DFT results

PW91 gives K2TaNbO6 in R3m a volume of 13.2 Å³/atom. Experimentally, MoS1.5Se0.5 (alloy, P63/mmc) has an optical gap of 1.79 eV (1 layer, photoluminescence). PBE0@PBE predicts that ordered MoS1.5Se0.5 in P3m1 ((0001) biaxial strain, ε∥ = +3%, ε⊥ = 0) has a theoretical band gap of 1.48 eV. In experiments on unstrained InPS4 (I-4), a = 5.623, c = 9.058 Å (diffraction). In experiments on unstrained InPS4 (tetragonal, I-4), the density is 3.177 g/cm³ (calculated from X-ray cell). GGA-PBEsol gives InPS4 in I-4 (+3% uniaxial strain along [001]) a lattice constant a of 5.564 Å, a lattice constant c of 9.226 Å, a density of 3.187 g/cm³, a mean distance to the nearest neighbour of 2.129 Å, a shortest distance from P to its first shell of neighbours of 2.057 Å and a longest distance from P to its first shell of neighbours of 2.057 Å. When SiC (phase not stated) is measured, the bulk modulus is 224 GPa. GGA-PBEsol gives SiC in P3m1 a bulk modulus of 222 GPa. GGA-PBEsol predicts that a nanosheet of platinum sulfide PtS2 has an electron affinity of 4.57 eV. GGA-PBE predicts that ordered CuIn0.5Al1.5 in Fmm2 has a density of states within about 0.2 eV of the Fermi level of 0.349 states/eV per atom. r²SCAN predicts that the indium aluminum gallium sulfide In6AlGaS8 in Amm2 (+1.2% isotropic strain within the (010) plane) has a longest distance from Ga to its first shell of neighbours of 2.305 Å and a strain normal to the (010) plane of -1.315 %. GGA-PBE predicts that the iridium nickel silicide IrNiSi2 in Pmn2_1 ((001) biaxial strain, ε∥ = +3%, ε⊥ = 0) has a mean distance to the nearest neighbour of 2.395 Å, a shortest distance from Si to its first shell of neighbours of 2.391 Å and a longest distance from Si to its first shell of neighbours of 2.852 Å.